We ran PBE on tetragonal europium nickel germanide EuNi2Ge2 (I4/mmm, No. 139) and found that its average volume per atom is 17.2 A^3/atom. We ran r2SCAN on cubic intermetallic ZrCoBi (F-43m, No. 216) (+4.5% biaxial strain in the (110) plane) and found that its average volume per atom is 20.8 A^3/atom. When orthorhombic titanium vanadium oxide Ti3VO8 (Cmmm, No. 65) (started as Cmmm (form 1)) is calculated with PBEsol, the average volume per atom is 10.2 A^3/atom. When WC-type WN (+3% biaxial strain in the (0001) plane) is calculated with PET-MAD-S 1.6 (machine-learned potential), the average volume per atom is 10.5 A^3/atom. When unstrained WN (P-6m2) is measured, the volume is 10.23 Å³/atom (diffraction). When orthorhombic intermetallic Fe2MnPt3Ni2 (Pmmm, No. 47) is calculated with PBEsol, the average volume per atom is 12.9 A^3/atom. When wurtzite CdSe (P63mc, No. 186) (-0.5% uniaxial strain along [0001]) is calculated with LDA, the average volume per atom is 26.9 A^3/atom. Experiment gives unstrained CdSe (P63mc) a volume of 28.05 Å³/atom (diffraction). When SrZrN2 (R-3m) is calculated with PET-MAD-S 1.6 (machine-learned potential), the average volume per atom is 14.5 A^3/atom. When rutile SnO2 (P42/mnm, No. 136) (+1% biaxial strain in the (001) plane) is calculated with MACE-MPA-0 (machine-learned potential), the average volume per atom is 12.7 A^3/atom. Experimentally, unstrained SnO2 (P42/mnm) has a volume of 11.92 Å³/atom (diffraction). We ran MACE-MPA-0 (machine-learned potential) on monoclinic gallium aluminum sulfide GaAlS3 (Cm, No. 8) and found that its average volume per atom is 19.6 A^3/atom. When monoclinic Nb6AsP5 (Cm, No. 8) (+2% uniaxial strain along [001]) is calculated with PET-MAD-S 1.6 (machine-learned potential), the average volume per atom is 16.4 A^3/atom. We ran EAM (force field) on orthorhombic ordered W0.5Mo0.5 (Cmmm, No. 65) (+2.4% biaxial strain in the (100) plane) and found that its average volume per atom is 16.3 A^3/atom. We ran r2SCAN+D4 on trigonal lanthanum oxide La2O3 (P-3m1, No. 164) and found that its average volume per atom is 16.3 A^3/atom. Measurements on La2O3 (Ia-3) find a volume of 18.62 Å³/atom (diffraction). We ran PET-OMat-S+D3(BJ) (machine-learned potential) on cubic SrTiO3 (-1% uniaxial strain along [110]) and found that its average volume per atom is 11.9 A^3/atom. In experiments on unstrained SrTiO3 (Pm-3m), the volume is 11.85 Å³/atom (diffraction). When trigonal NbSiC2 (P3m1, No. 156) is calculated with PET-MAD-S 1.6 (machine-learned potential), the average volume per atom is 12.2 A^3/atom. When orthorhombic magnesium hafnium titanium oxide Mg4HfTiO8 (P2221, No. 17) (+1.6% biaxial strain in the (001) plane) is calculated with PBEsol, the average volume per atom is 11.3 A^3/atom. When GdScO3 (Pnma) is calculated with SevenNet-0 (machine-learned potential), the average volume per atom is 12.8 A^3/atom. Experiment gives it a volume of 12.47 Å³/atom (diffraction). When orthorhombic cobalt nickel silicide Co3NiSi8 (Cmmm, No. 65) (+0.8% biaxial strain in the (001) plane) is calculated with PET-MAD-S 1.6 (machine-learned potential), the average volume per atom is 12.7 A^3/atom. When monoclinic Pr2Mn3Sb4S12 (Cm, No. 8) is calculated with PBE, the average volume per atom is 22.4 A^3/atom. When Pr2Mn3Sb4S12 (C2/m) is measured, the volume is 22.34 Å³/atom (293 K, diffraction). We ran PBEsol on CdHgZnTe3 (Imm2) and found that its average volume per atom is 31.9 A^3/atom. We ran MACE-MPA-0 (machine-learned potential) on hexagonal sodium molybdenum selenide Na2MoSe4 (P-62m, No. 189) (remark: doubtful: it relaxed to a cell whose proportions differ from the given one's by over 8%) and found that its average volume per atom is 22.9 A^3/atom. When CsCl-type PdAl (at 20 GPa) is calculated with r2SCAN, the average volume per atom is 12.9 A^3/atom. We ran MACE-MPA-0 (machine-learned potential) on rhombohedral potassium tantalum niobium oxide K2TaNbO6 (R3m, No. 160) and found that its average volume per atom is 13.4 A^3/atom. We ran PET-OMAD-S (machine-learned potential) on chalcopyrite AgAlTe2 (+3% uniaxial strain along [100]) and found that its average volume per atom is 30.2 A^3/atom. Measurements on unstrained AgAlTe2 (I-42d) find a volume of 29.31 Å³/atom (diffraction). When Pb3CGe2 (Cm) is calculated with r2SCAN, the average volume per atom is 27.2 A^3/atom. When monoclinic Ni3PdGeSi3 (Pm, No. 6) is calculated with revPBE, the average volume per atom is 13.6 A^3/atom. We ran PBEsol on monoclinic ZnGa2Se2Te2 (C2, No. 5) and found that its average volume per atom is 26.7 A^3/atom. We ran PBE on Ca2OTe (R-3m) and found that its average volume per atom is 22.3 A^3/atom. We ran PET-MAD-S 1.6 (machine-learned potential) on rhombohedral ordered In0.8Ga0.2Bi (R3m, No. 160) (+1.5% biaxial strain in the (0001) plane) and found that its average volume per atom is 38.0 A^3/atom. When monoclinic ordered Ge0.5Si0.5O2 (Cc, No. 9) (-0.8% biaxial strain in the (001) plane) is calculated with revPBE, the average volume per atom is 15.5 A^3/atom. We ran PBE+D3(BJ) on AlB5N6 (Amm2) and found that its average volume per atom is 9.8 A^3/atom. We ran PBE+D3 on rhombohedral Zn2NCl (R3m, No. 160) (+2% biaxial strain in the (0001) plane) and found that its average volume per atom is 17.4 A^3/atom. We ran MACE-MPA-0 (machine-learned potential) on rhombohedral B2NSb (R3m, No. 160) (remark: doubtful: it relaxed to a cell whose proportions differ from the given one's by over 8%) and found that its average volume per atom is 11.2 A^3/atom.